{"compound": "monoclinic WTiMo2Te8", "space_group": "Pm", "method": "r2SCAN+rVV10", "density of states within about 0.4 eV of the Fermi energy [states/eV per atom]": 0.390}
{"compound": "rock-salt scandium nitride", "space_group": "Fm-3m", "method": "r2SCAN", "cell parameter a [angstrom]": 4.510, "density [g cm⁻³]": 4.269, "mean nearest-neighbour (NN) spacing [angstrom]": 2.255, "minimum first-shell distance around N [angstrom]": 2.255, "largest N–ligand distance in the first coordination shell [angstrom]": 2.255, "lab value": "a = 4.509 Å (diffraction), density 4.21 g/cm³ (cubic, theoretical (fully dense) density)"}